Computed values

Formula & Symmetry & Method & Remark & Result & experiment \\
\hline
zinc aluminate spinel & Fd-3m & GGA-PBEsol & the highest polar mode's & zone-centre transverse optical phonon frequency 643 cm⁻¹ & - \\
chalcopyrite ZnGeP2 & I-42d & LAK & - & aggregate shear modulus 53.1 GPa; E_iso 130 GPa; Poisson's ratio (polycrystalline average) 0.222; elastic stiffness c11 126 GPa; elastic stiffness c12 55.3 GPa; elastic stiffness c13 52.7 GPa & - \\
MgTe2O5 & Pbcn & revPBE+D3 & - & average volume per atom 15 Å3/atom & volume 14.44 Å³/atom (295 K, diffraction) \\
BaDy2CuO5 & Pnma & RPBE & 4f levels left out & calculated energy band gap 0.9 eV & - \\